Computed values

* SnKAs in R3m: HSEsol formation enthalpy -0.43 eV per atom
* Zr2CI2 in P-3m1: r2SCAN+rVV10 net spin moment 0.00 μB/atom
* Mn$_2$PN$_4$ in Fd-3m: r2SCAN volume per atom 8.7 Å3/atom
* SnInNi$_4$Mn$_2$ in R-3m: r2SCAN net spin moment 1.15 μB/atom
* Cs$_3$N$_2$Br$_9$ in Imm2: r2SCAN density 3.60 g/cc, signed distance to the hull of all other phases (positive above) 77 meV atom⁻¹, cohesive energy 2.56 eV per atom
* K3VO4 in Cmc21: r2SCAN density 2.64 g/cc, signed distance to the hull of all other phases (positive above) 36 meV atom⁻¹, cohesive energy 4.66 eV per atom
* Cr$_2$FeS$_4$ in P-3m1: PBE volume per atom 17.5 Å3/atom [experiment: Cr2FeS4 (Fd-3m): volume = 17.83 Å³/atom (diffraction)]
* Pd6SnSb in Fm-3m: r2SCAN density 11.31 g/cc, signed distance to the hull of all other phases (positive above) 35 meV atom⁻¹, cohesive energy 4.23 eV per atom, N(E$_F$) 0.41 per eV per atom
* MgH$_2$SO$_4$F$_2$ in P2$_1$/c: r2SCAN+rVV10 volume per atom 11.3 Å3/atom
* antifluorite ReK$_2$Br$_6$: PBE computed electronic band gap 0.97 eV
* Ta$_5$BAs$_3$ in P6$_3$/mcm: PBE volume per atom 15.6 Å3/atom
* MgLa$_2$Sb$_4$ in P-4m2: r2SCAN+rVV10 density 6.13 g/cc, cohesive energy 4.05 eV per atom, N(E$_F$) 0.219 per eV per atom
* Sr3I4 in P63/mmc: r2SCAN+rVV10 volume per atom 44.0 Å3/atom
* UAsS in P4/nmm: PBEsol, harmonic softest optical mode frequency at q = 0 in GGA-PBEsol (negative if unstable) 74 cm-1, ω$_{max}$(Γ) (PBEsol, no NAC) 295 cm-1, lowest phonon frequency at cell-doubling q-points (PBEsol, negative if imaginary) 49 cm-1, GGA-PBEsol frequency of the leading phonon instability (negative, 0 if absent) 0 cm-1, maximum lattice vibrational frequency at the PBEsol level 303 cm-1, mean vibrational frequency calculated with the PBEsol functional 179 cm-1
* In$_2$Hg$_2$Ba in I4/mmm: r2SCAN volume per atom 28.9 Å3/atom
* Ca$_4$Li$_2$Te$_5$ in Imm2: PBE computed E$_g$^dir 1.84 eV